Calculated properties

Compound	Symmetry	System	Method	Remark	Result	observed
LiZnGe	P-6m2	-	phonons alone in r²SCAN, at 300 K	-	electron mean free path λ at room temperature (r2SCAN) 14.4 nm	-
CuAsCl	P-3m1	-	DFT-r2SCAN	-	ΔEf -0.45 eV per atom	-
CaCdGe2O6	R3	-	DFT-r2SCAN	-	ΔEf -2.05 eV per atom	-
BaTaO3Br	Cmc21	-	DFT-r2SCAN	-	total magnetic moment per atom 0.00 μB per atom	-
hexagonal calcium monoaluminate	-	-	DFT-r2SCAN	without LO-TO splitting	ω_max(Γ) 895 1/cm	-
Li3NbS4	I-42m	-	DFT-r2SCAN	-	energy relative to competing phases 18 meV atom⁻¹	-
InZrS2	P-3m1	-	DFT-r2SCAN	-	total magnetic moment per atom 0.00 μB per atom	-
HgVO3	P-1	-	r²SCAN+D4	-	total magnetic moment per atom 0.00 μB per atom	-
Ta2NSe2	P-3m1	-	DFT-r2SCAN	-	square root of the Fermi-surface average of v_F² 5.80 10⁵ m/s; r2SCAN Drude plasma frequency averaged in the layer plane 4.74 eV	-
Cd3CrSe4	P-42m	-	DFT-r2SCAN	-	ρ 5.31 g/cc; cohesive energy per atom 2.76 eV per atom; total density of states (TDOS) at EF 0.048 per eV per atom	-
Li2CuPb	F-43m	-	DFT-r2SCAN	-	atomic volume 16.3 Å³/atom	-
strontium yttrium niobate (Sr2YNbO6)	P2_1/c	-	DFT-r2SCAN	-	ΔEf -3.39 eV per atom	-
NaBeN	P-6m2	carriers: holes	PBEsol, with HSE06's band energies	-	percentage of p-type resistivity from acoustic phonons 15 %; m*_DOS,h (HSE06 bands) 3.58 m_0	-
Li2BiO2(OH)	Pm	-	r²SCAN+D4	-	atomic volume 11.6 Å³/atom	-
TlPb2S2Cl	Cmme	-	r²SCAN+rVV10	-	total magnetic moment per atom 0.00 μB per atom	-
Y2PdCd	Fm-3m	wavelength: 633, thickness: 10	DFT-PBEsol	-	smallest eigenvalue of the plasma frequency tensor 4.45 eV; ωp,mid/ωp,max (principal values) 1; R(633 nm) 49 %; quasi-static Q_LSPR (−ε1/ε2) at 633 nm 0.39; L* 68; CIE a* 8	-
Pd4Cu3In	P4/nmm	-	DFT-r2SCAN	-	total magnetic moment per atom 0.00 μB per atom	-
TlGe3TeI5	P3m1	-	HSE06 with spin-orbit coupling	-	HSE06 conduction-band-edge Rashba constant 0.43 eV Å; Rashba spin-orbit coupling parameter at the top of the valence band in HSE06 0.28 eV Å; overall weight of one spin axis in the CB-edge spin texture with the HSE06 hybrid functional 50 %; HSE06+SOC band gap indirectness (E_dir − Eg) 0.00 eV; overall single-axis fraction of the VBM spin texture (HSE06) 50 %; valley splitting at the valence band maximum (HSE06) 0.000 meV	-
Be2PtSe3	P-3m1	-	DFT-r2SCAN	-	ρ 6.62 g/cc; energy relative to competing phases 217 meV atom⁻¹; cohesive energy per atom 4.02 eV per atom; total density of states (TDOS) at EF 0.36 per eV per atom	-
barium bisulfide (Ba(SH)2)	P2_1/m	-	DFT-HSE06	-	calculated band gap 4.48 eV	-
Cs2HgS2	Ibam	-	r²SCAN+rVV10	-	total magnetic moment per atom 0.00 μB per atom	-
Mg3In2N	P-3m1	pair: In Mg	PET-MAD, in a cluster expansion on structures that the potential relaxed and DFT didn't	not scaled to DFT	ordering energy from an MLIP-based cluster expansion, scaled to DFT 213 meV atom⁻¹	-
chalcopyrite CuBS2	-	-	DFT-r2SCAN	-	ΔEf -0.45 eV per atom	-
AgCrS2	R3m	-	r²SCAN+rVV10, averaged at 300 K	-	avg. mh* 2.02 m_0	-
SmO(OH)	P21	-	r²SCAN, of the electrons alone, at long wavelengths	-	refractive index 1.892; birefringence δ 0.075	-
NiSi4	P-3m1	compare: mixture	DFT (LDA)	-	volume V calculated within the local density approximation (LDA) 16.67 Å³/atom; E_form calculated within the LDA -0.133 eV per atom	-
NaZn4As3	R-3m	-	DFT-r2SCAN	-	atomic volume 20.2 Å³/atom	volume = 20.61 Å³/atom (200 K, diffraction)
TiRhH	P4/mmm	-	DFT-r2SCAN	-	total magnetic moment per atom 0.00 μB per atom	-
TiVB2P	P3m1	-	DFT-r2SCAN	-	electrical resistivity at 300 K 26.6 μΩ·cm	-
BaCeNi2Si2	P-3m1	-	DFT-PBE	-	calculated band gap 0.00 eV	-
Bi3SnIF	P-3m1	-	r²SCAN+rVV10	-	atomic volume 32.6 Å³/atom	-
P3NSe3	R3	-	DD-RSH-CAM with spin-orbit coupling	-	calculated energy by which the lowest direct gap exceeds the band gap with the DD-RSH-CAM functional 0.24 eV	-